Within PBEsol, defect chalcopyrite zinc indium selenide is found to have a calculated band-gap energy of 0.86 eV. Experimentally, it has a band gap of 1.82 eV.

Within r²SCAN+D4, the Ga3AsSb2(1 0 0) surface in I-4m2, No. 119 (slab thickness = 6.3 Å) is found to have a calculated band-gap energy of 0.21 eV.

Within vdW-DF2, the rhombohedral arsenic(11-20) surface (slab thickness = 17.1 Å) is found to have a calculated band-gap energy of 0.00 eV. Measurements on bulk As (Cmce) find a band gap of 0.29 eV (quoted from a scanning tunnelling study).

GeSb2Se4 in R3m, No. 160 was studied in HSE03, where its calculated band-gap energy equals 0.39 eV.

Within r2SCAN, the (100) surface of Ag2HgSiTe4 in I-42m (9.4 Å film) is found to have a calculated band-gap energy of 0.46 eV.

Within HSE06@PBE, the (100) surface of theta-Al2O3 in C2/m (11.6 Å film) is found to have a calculated band-gap energy of 6.01 eV. In the lab, bulk Al2O3 (θ, C2/m) shows a band gap of 7.4 eV.

Within r²SCAN+D3(BJ)-ATM, the ordered Mg0.6Cd0.4O(0 1 0) surface in Immm, No. 71 (slab thickness = 4.4 Å) is found to have a calculated band-gap energy of 2.19 eV.

Within PBEsol, FeAg3 in Pm-3m, No. 221 (remark: not the ground state) is found to have a calculated band-gap energy of 0.00 eV.